[r2SCAN meta-GGA] (01-15)-oriented BeMoN2 surface in #160 (remark: may be polar): surface energy = 2.76 J/m2
[HSE06 hybrid DFT] TlGeCl3 in P21/m: calculated least direct gap = 4.01 eV
[B3LYP] Cu15Al16RhTe16S16 in P1: calculated band gap with spin-orbit coupling = 2.16 eV, density = 4.36 g/cm³, energy above competing phases = 70 meV/atom
[r2SCAN meta-GGA] (0 0 1)-oriented Sr15Co2Sc2Ti6O35 surface in #2 (remark: on (001), C next to Sr, H to O and Sr): barrier to splitting gaseous CH4 in the try's functional = 0.55 eV, barrier to splitting adsorbed CH4 in the try's functional = 0.70 eV, transition-state energy for splitting CH4 in the try's functional = 0.55 eV
[r2SCAN+U] Li3Mg5Ti14Si2O32 in P1: volume = 10.8 Å³/atom
[r2SCAN meta-GGA] Ba4ZrS6 in #167: shear modulus = 28 GPa, Young's modulus = 70 GPa
[r2SCAN meta-GGA] Ba4Cu3Te3 in P-3m1, (01-13) surface: work function = 2.96 eV
[r2SCAN meta-GGA] Zr4W3Mo3Re2 in #166: density = 12.03 g/cm³, energy above competing phases = -1 meV/atom, cohesive energy = 6.78 eV/atom, states at Fermi level = 0.45 per eV per atom
[r2SCAN+rVV10] Ga2O3 in #164: volume = 11.1 Å³/atom; vs experiment: Ga2O3 (C2/m): volume = 10.44 Å³/atom (273 K, diffraction)
[r2SCAN+U] CsLiNi6Sb2O12 in #12: bulk modulus = 76 GPa
[r2SCAN meta-GGA] Ag2Nb7O19 in #5: formation energy = -2.52 eV/atom
[r2SCAN meta-GGA] Re10OsC3N2 in #187: surface energy of the lowest termination of the easiest face at the C-rich limit = 1.52 J/m², work function of the lowest termination of the easiest face at the C-rich limit = 5.77 eV
[an optimally tuned hybrid with spin-orbit coupling] L-SbOF in Pnma: calculated band gap = 5.50 eV
[evGW0] Tl4SiCS6 in #2: calculated band gap = 2.81 eV
[r2SCAN meta-GGA] Ba4Ti6CO13 in I4/mmm: density = 5.69 g/cm³, cohesive energy = 6.51 eV/atom, states at Fermi level = 0.087 per eV per atom
[rev-vdW-DF2] SrCaNd2Ga2O8 in P21: formation energy = -2.86 eV/atom